Calculated properties

| crystal | space group | theory | result | lab value |
|---|---|---|---|---|
| CrB-type ZrNi | - | DFT-r2SCAN | formation energy from the elements -0.5 eV/atom | formation enthalpy = -101 kJ/mol (298 K, direct synthesis calorimetry) |
| trigonal TmPt9Bi2(0001) surface | P-3m1, no. 164 | RPBE | RPBE adsorption energy of S -1.35 eV | - |
| tetragonal niobium dioxide | I4_1/a, no. 88 | DFT-r2SCAN | cell volume per atom 12 Å³ per atom | - |
| monoclinic Ca3MgBi2I2 | Cc, no. 9 | DFT-r2SCAN | cell volume per atom 35 Å³ per atom | - |
| hexagonal tin(IV) pyrophosphate | P6_3/m, no. 176 | G₀W₀@r2SCAN | calculated G₀W₀ gap 8.03 eV | - |
| RbHf4N5 | R-3m | DFT-r2SCAN | calculated energy band gap 0.0 eV | - |
| orthorhombic RbNaTiGeO5 | Aem2, no. 39 | DFT-r2SCAN | cell volume per atom 15 Å³ per atom | - |
| Ti5Re3Ru | P3m1 | DFT-r2SCAN | formation energy from the elements -0.5 eV/atom | - |
| monoclinic La4Cu3RhO12 | P2_1/c, no. 14 | DFT-r2SCAN | density ρ 7.26 g/cc; energy relative to competing phases 8 meV per atom; cohesive energy 5.64 eV/atom | - |
| δ-yttrium pyrosilicate | Pnma, no. 62 | DFT-HSE06 | formation energy from the elements -3.4 eV/atom | - |
| monoclinic Sr2HfZrO6 | P2_1/c, no. 14 | G0W0 with spin-orbit coupling | calculated energy band gap 6.2 eV | - |
| V8Ge5C4 | P-6m2 | DFT-r2SCAN | formation energy from the elements -0.5 eV/atom | - |